{"formula": "Mg2Rh(110) surface", "sg": "I4/mmm", "case": "4.5 Å film", "xc": "r2SCAN+rVV10", "WF [eV]": 4.0}
{"formula": "Sc2Ir3Ga(10-10) surface", "sg": "P-3m1", "case": "3.8 Å film", "xc": "r²SCAN", "WF [eV]": 3.1}
{"formula": "Sc6AsS5(010) surface", "sg": "C2/m", "case": "11.0 Å film", "xc": "BEEF-vdW", "WF [eV]": 3.2}
{"formula": "CoPdP(100) surface", "sg": "P4/nmm", "case": "3.6 Å film", "xc": "TM", "remark": "doubtful", "WF [eV]": 4.8}
{"formula": "Ca4Pt2Pd", "case": "(0001) film, about 8 Å thick (on the ordered crystal's own axes), with Mg for the outermost Ca", "xc": "mBEEF", "WF [eV]": 3.7}
{"formula": "indium sulphide (In2S3)", "case": "Br substitutional on S (site 3 of 3) in a sheet, 1 in 12", "xc": "r2SCAN+D4", "remark": "doubtful", "WF [eV]": 4.2}
{"formula": "La4Y4Sc", "sg": "I4/mmm", "case": "(001) surface, 10.1 Å film", "xc": "r²SCAN", "WF [eV]": 2.7}
{"formula": "Sr2Ni3", "sg": "Cmce", "case": "(110) surface, 4.5 Å film", "xc": "r²SCAN", "WF [eV]": 1.9}
{"formula": "CoPdAu2Sn4(010) surface", "sg": "C2/m", "case": "6.2 Å film", "xc": "WC", "WF [eV]": 4.3}
{"formula": "HfTaGe", "sg": "P4/nmm", "case": "(001) surface, 22.2 Å film", "xc": "GGA-PBEsol", "WF [eV]": 3.1}
{"formula": "1T'-tungsten telluride", "sg": "P2_1/m", "case": "two-dimensional crystal, 2 layers", "xc": "rVV10", "WF [eV]": 4.6, "measured": "WTe2 (Pmn21): work function 4.9 eV ((001) face, laser ARPES)"}
{"formula": "NbPd(100) surface", "sg": "C2/m", "case": "13.6 Å film", "xc": "DFT-LDA", "WF [eV]": 4.7}
{"formula": "Sr5O4", "sg": "I4/m", "case": "(101) surface, 8.8 Å film", "xc": "DFT-LDA", "WF [eV]": 2.8}
{"formula": "Sc4Ir2Si", "case": "(0001) film, about 15 Å thick (on the ordered crystal's own axes), with Y for the outermost Sc", "xc": "HSE", "WF [eV]": 2.3}
{"formula": "AuCu", "sg": "Pm-3m", "case": "(110) surface, 8.6 Å film", "xc": "HSE", "WF [eV]": 5.0}
{"formula": "PdZn3(111) surface", "sg": "Pm-3m", "case": "8.8 Å film", "xc": "r2SCAN+rVV10", "WF [eV]": 4.7}